Computed values

Compound  Symmetry  System  Theory  Remark  Result  experimental value
MoSSe₃W  P3m1  +3% strain along [0001], no Poisson relaxation  GLLB-SC  doubtful  reciprocal of the direction-averaged inverse hole effective mass 0.651 m0  -
spinel cadmium aluminate  Fd3̄m  +1.6% axial strain in the [001] direction  GLLB-SC  doubtful  reciprocal of the direction-averaged inverse hole effective mass 0.903 m0  -
Ge2SiN4  Cc  +0.75% biaxial strain in the (001) plane  PET-OMAD-S (machine-learned potential)  -  mean atomic volume 10.8 Å^3/atom  -
HfO₉Pb₃Ti₂  Pm  -  DFT (PBEsol)  -  E_f -2.42 eV atom⁻¹  -
CNTiV  R3m  -  DFT (r2SCAN)  -  cell length a 2.967 Å; lattice constant c 14.62 Å; density ρ 5.579 g cm⁻³; mean nearest-neighbour distance 2.085 Å; shortest bond length from V to its first coordination sphere 2.059 Å; maximum distance from V to its first-shell neighbors 2.114 Å  -
magnesium germanium nitride  P3m1  -  DFT (r2SCAN)  -  cell length a 3.209 Å; lattice constant c 5.353 Å; density ρ 4.347 g cm⁻³; mean nearest-neighbour distance 1.873 Å; shortest bond length from Mg to its first coordination sphere 1.984 Å; maximum distance from Mg to its first-shell neighbors 2.147 Å  MgGeN2 (Pna21): density = 4.41 g/cm³ (X-ray density, X-ray powder diffraction)
N₃O₄Sc₃Si₂  I4̄m2  2.5 GPa  DFT (PBEsol)  -  mean atomic volume 9.3 Å^3/atom  -
tantalum disulfide  C2/m  -  PBE+D3(BJ)  -  mean atomic volume 18.5 Å^3/atom  TaS2 (Fmm2): volume = 35.06 Å³/atom (diffraction)
C40 niobium disilicide  -  -  DFT (PBE)  -  K_0 175 GPa  bulk modulus = 191.5 GPa (single crystal, resonant ultrasound spectroscopy)
AlLa₂Pb₂Pt  Imm2  -  PET-OMAD-S (machine-learned potential)  -  minimum optical phonon frequency ω_min at the Γ point (imaginary modes negative) -76.53 cm-1  -
O₂SnZn  Pm  -  PBE+D3(BJ)  -  mean atomic volume 16.5 Å^3/atom  -
Cd₄Fe₆MoO₁₆  C2  -  PBE+U  -  E_f -1.62 eV atom⁻¹  -
InS  -  sheet, +0.75% biaxial strain in its plane  PBE0@PBE  -  calculated energy gap 3.31 eV  -
rock-salt tin selenide  -  -  DFT (r2SCAN)  -  cell length a 6.016 Å; density ρ 6.031 g cm⁻³; mean nearest-neighbour distance 3.008 Å  a = 6.02 Å (halite, 298 K); SnSe (Pnma): density = 6.18 g/cm³ (theoretical (fully dense) density)
ScAlN2  C2/m  -  DFT (PBE)  -  mean atomic volume 10.0 Å^3/atom  -
gallium arsenide  P6₃mc  fixed InAs cell  PBEsol0  -  calculated smallest direct gap 0.506 eV  unstrained GaAs (F-43m): band gap = 1.42 eV (300 K, bulk)
ordered Rb₀.₄K₀.₆Cl  C2/m  under biaxial strain of +2% in the (001) plane  DFT (PBEsol)  doubtful  reciprocal of the direction-averaged inverse hole effective mass 1.383 m0  -
As₂NaSn₂  R3̄m  -  PBE+D3  -  N(E) within ~0.2 eV of E_F 0.322 states/eV per atom  -
ordered W₀.₅Mo₀.₅  Cmmm  under biaxial strain of +4.5% in the (010) plane  DFT (LDA)  -  minimum optical phonon frequency ω_min at the Γ point (imaginary modes negative) 100.2 cm-1  -
cubic perovskite lead metastannate  -  -  DFT (PBEsol)  -  mean atomic volume 13.5 Å^3/atom  PbSnO3 (Fd-3m): volume = 15.39 Å³/atom (diffraction)
Pd₃PtS₄Se₄  P1̄  under biaxial strain of -1.5% in the (001) plane  DFT (PBEsol)  doubtful  E_strained − E_unstrained 2.171 meV/atom  -
BrCl₂Rb₃  P6̄m2  -  DFT (PBE)  -  K_0 13 GPa  -
Al₂BiO₆Sc  R3  +0.8% axial strain in the [11̄00] direction  PET-MAD-S 1.6+D3(BJ) (machine-learned potential)  -  E_strained − E_unstrained 0.613 meV/atom; σ (uniaxial, tension positive) 2.356 GPa  -
NaLaTi2O6  P4/mmm  -  DFT (PBEsol)  -  cell length a 3.851 Å; lattice constant c 7.793 Å; density ρ 5.082 g cm⁻³; mean nearest-neighbour distance 2.076 Å  -